Ir₂RhCoAl₄ [P4/mmm] by DFT (PBE) → energy of formation -0.87 eV per atom
MgHg4O5 [R3m] by r2SCAN meta-GGA (remark: doubtful: it includes the strain energy of another functional's geometry) → energy of formation -0.72 eV per atom
Ga4AsP3 [P-43m], -2.4% uniaxial strain along [110] by HSE06@PBE → computed band gap 1.77 eV [experiment: GaP0.75As0.25 (alloy, F-43m): band gap = 2.12 eV (300 K, indirect, single-crystal epitaxial film, optical measurement)]
B4 MgO by r2SCAN meta-GGA (remark: without LO-TO splitting) → top optical phonon 539 cm⁻¹ [experiment: MgO (rocksalt, Fm-3m): highest zone-centre phonon = 396 cm⁻¹ (single crystal, 300 K, infrared spectroscopic ellipsometry)]
TiN [Fm3̄m], fixed ZrN cell by DFT-LDA → density of states within about 0.2 eV of the Fermi level 0.606 states/eV per atom, mean Fermi velocity 5.318 10⁵ m/s
V4S3Se3Te2 [Pm] by PBE+D3(BJ) → density 5.702 g/cm³, mean distance to the nearest neighbour 2.430 Å, lattice constant a 5.688 Å, lattice constant b 3.290 Å, lattice constant c 12.32 Å, β of the conventional cell 90.12 °
ScZrVMn [Pmmm], shear strain of +6.75% between the [100] and [010] directions by PW91 (remark: not the ground state) → density of states within about 0.2 eV of the Fermi level 1.292 states/eV per atom, mean Fermi velocity 2.471 10⁵ m/s, spin polarisation near the Fermi level -32.74 %, largest spin moment on one atom 1.844 μB
ordered Sn₀.₂₅Si₀.₇₅O₂ [Immm], -3% (010) biaxial strain by DFT (PBEsol) → volume 8.5 Å³ per atom
PrMn₃C₂ [P6/mmm] by LAK (remark: doubtful) → net moment 0.92 μB per atom
SrAu₅ [P6/mmm] by r2SCAN+D3(BJ) → volume 21.3 Å³ per atom [experiment: volume = 21.10 Å³/atom (diffraction)]
Na7MnAs4 [P-42m], at 1 GPa by SevenNet-l3i5 (machine-learned potential) → volume 27.3 Å³ per atom
Ni3PdSi4 [Pm], -1.2% uniaxial strain along [010] by GFN1-xTB (tight binding) (remark: doubtful: it relaxed to a cell whose proportions differ from the given one's by over 8%) → volume 14.3 Å³ per atom